{"compound": "TlAsF6", "space_group": "R-3", "system": "+3% biaxial strain in the (11-20) plane, other dimensions held", "method": "HSE06", "calculated lowest direct bandgap [eV]": 6.519}
{"compound": "LaOBr", "space_group": "P4/nmm", "method": "HSEsol", "calculated lowest direct bandgap [eV]": 5.094, "experiment": "band gap 5.35 eV (powder, diffuse reflectance)"}
{"compound": "ordered ThNI0.75Br0.25", "space_group": "I4mm, #107", "method": "HSE06", "calculated lowest direct bandgap [eV]": 3.933}
{"compound": "CaZrTi2O7", "space_group": "C2, #5", "method": "LDA", "calculated lowest direct bandgap [eV]": 3.805}
{"compound": "SrGaPO", "space_group": "P3m1, #156", "method": "ωB97X", "calculated lowest direct bandgap [eV]": 7.465}
{"compound": "monoclinic LaNbO4", "system": "+2.4% biaxial strain in the (001) plane", "method": "DD-PBE0", "calculated lowest direct bandgap [eV]": 6.418, "experiment": "LaNbO4 (C2/c): optical gap 4.35 eV (from a fit that allows for excitons, at an unstated temperature, by diffuse reflectance, on a powder)"}
{"compound": "zincblende ZnS", "space_group": "F-43m, #216", "system": "-1% biaxial strain in the (110) plane", "method": "LDA+U", "calculated lowest direct bandgap [eV]": 2.922, "experiment": "unstrained ZnS (sphalerite, F-43m): band gap 3.6 eV"}
{"compound": "InAl3P2As2", "space_group": "Amm2", "method": "PBEsol", "calculated lowest direct bandgap [eV]": 1.128}
{"compound": "zincblende GaSb", "system": "at 4 GPa", "method": "r²SCAN+D4", "calculated lowest direct bandgap [eV]": 0.972, "experiment": "GaSb (sphalerite, F-43m) at ambient pressure: band gap 0.7 eV"}
{"compound": "KTlO2", "space_group": "P-3m1, #164", "method": "LDA", "calculated lowest direct bandgap [eV]": 0.955}
{"compound": "Cu2ZrSTe2", "space_group": "C2/m, #12", "method": "HSE06", "calculated lowest direct bandgap [eV]": 1.028}
{"compound": "AlInP2", "space_group": "Pmn21", "method": "MVS", "calculated lowest direct bandgap [eV]": 2.355, "experiment": "In0.5Al0.5P (zincblende random alloy, F-43m): smallest direct gap 2.6 eV (film, low-temperature optical absorption)"}
{"compound": "ZnCd2C3N6", "space_group": "C2/m", "system": "+2% biaxial strain in the (010) plane, other dimensions held", "method": "LDA", "calculated lowest direct bandgap [eV]": 2.192}
{"compound": "2H delafossite YCuO2", "system": "at 10 GPa", "method": "PBEsol", "calculated lowest direct bandgap [eV]": 2.776}
{"compound": "LaYO3", "space_group": "P3m1, #156", "system": "-2.25% biaxial strain in the (0001) plane", "method": "HSE06", "calculated lowest direct bandgap [eV]": 5.995}
{"compound": "SrYNO", "space_group": "P4/mmm, #123", "method": "PBEsol", "calculated lowest direct bandgap [eV]": 0.518}
{"compound": "ZnAlBSe4", "space_group": "I-4, #82", "system": "on the lattice of ZnAlBS4", "method": "B1WC", "calculated lowest direct bandgap [eV]": 3.481}
{"compound": "HfSiC2", "space_group": "R3m, #160", "method": "HSE06", "calculated lowest direct bandgap [eV]": 2.108}
{"compound": "BiBr3", "space_group": "C2/m, #12", "method": "SOGGA11-X", "calculated lowest direct bandgap [eV]": 5.099}
{"compound": "InPO4", "space_group": "F-43m, #216", "method": "HSE06", "calculated lowest direct bandgap [eV]": 5.159}
{"compound": "SrPb2O2F2", "space_group": "C2/m", "method": "CAM-B3LYP", "calculated lowest direct bandgap [eV]": 6.238}
{"compound": "RbTlS", "space_group": "P3m1, #156", "method": "PBEsol", "calculated lowest direct bandgap [eV]": 1.582}
{"compound": "RbNaZnO2", "space_group": "I4mm, #107", "method": "HSE06", "calculated lowest direct bandgap [eV]": 3.099}
{"compound": "MgCd2SeTe2", "space_group": "Cm, #8", "system": "at 8 GPa", "method": "HSE06", "calculated lowest direct bandgap [eV]": 2.370}
{"compound": "TaRuBi", "space_group": "F-43m, #216", "method": "SCAN+rVV10", "calculated lowest direct bandgap [eV]": 1.158}
{"compound": "Sn3PtS6Se2", "space_group": "P3m1, #156", "system": "-1.2% uniaxial strain along [11-20]", "method": "r²SCAN+rVV10", "calculated lowest direct bandgap [eV]": 1.675}
{"compound": "Cu2HgSiSe2Te2", "space_group": "C2, #5", "method": "HSE06", "calculated lowest direct bandgap [eV]": 0.852, "hole effective mass (harmonic mean over directions) [m0]": 0.203}
{"compound": "ordered GeS0.5Se0.25Te0.25", "space_group": "Cm, #8", "system": "at 2 GPa", "method": "B3LYP", "calculated lowest direct bandgap [eV]": 0.848}
{"compound": "CaBeF4", "space_group": "I41/a", "method": "PBE0", "calculated lowest direct bandgap [eV]": 11.14}
{"compound": "ordered Mg0.5Cd0.5SiAs2", "space_group": "I-4, #82", "system": "-1.2% uniaxial strain along [110]", "method": "PBE0-1/3", "calculated lowest direct bandgap [eV]": 3.017}
{"compound": "MgIn2Te4", "space_group": "P-42m", "method": "r2SCAN", "calculated lowest direct bandgap [eV]": 1.250}
{"compound": "CsZn2BO3Cl2", "space_group": "R32", "method": "evGW@r²SCAN", "calculated lowest direct bandgap [eV]": 8.154}